Cd6S2SeTe3 in P3m1 by PBEsol => volume per atom 29.6 Å³ per atom
Ti₄O₅ in I4/m, +1% (100) biaxial strain by PET-OMat-S (machine-learned potential) => volume per atom 10.3 Å³ per atom
C₁₃H₁₀N₄O₅ in C2, at 0.5 GPa by rVV10 => volume per atom 9.3 Å³ per atom [experimental value: C13H10N4O5 (C2) at ambient pressure: volume = 9.89 Å³/atom (120 K, diffraction)]
Sn₂AgTe₃ in Immm by PBEsol => volume per atom 27.8 Å³ per atom
C10H6F2N4 in P-1 by rVV10 => volume per atom 10.1 Å³ per atom [experimental value: volume = 10.78 Å³/atom (293 K, diffraction)]
BiSe₂ in C2/m by HSE06+D3 => volume per atom 27.9 Å³ per atom
Ga₂PtSrGe in I4mm, at 10 GPa by SevenNet-l3i5 (machine-learned potential) => volume per atom 18.8 Å³ per atom
OsMo₂Te₄ in P-1 by HSE06 => volume per atom 25.6 Å³ per atom
CuAu5Ga2Bi2 in P3m1 by PET-OMat-S (machine-learned potential) => volume per atom 22.9 Å³ per atom
C₂H₆Zn in P2₁/c, at 8 GPa by r2SCAN+D4 => volume per atom 6.9 Å³ per atom
B8 AlAs by BLYP => volume per atom 20.1 Å³ per atom [experimental value: AlAs (F-43m): volume = 22.67 Å³/atom (diffraction)]
C₂₂H₁₅Br₂O₆P in P1 by SevenNet-0+D3(BJ) (machine-learned potential) => volume per atom 11.3 Å³ per atom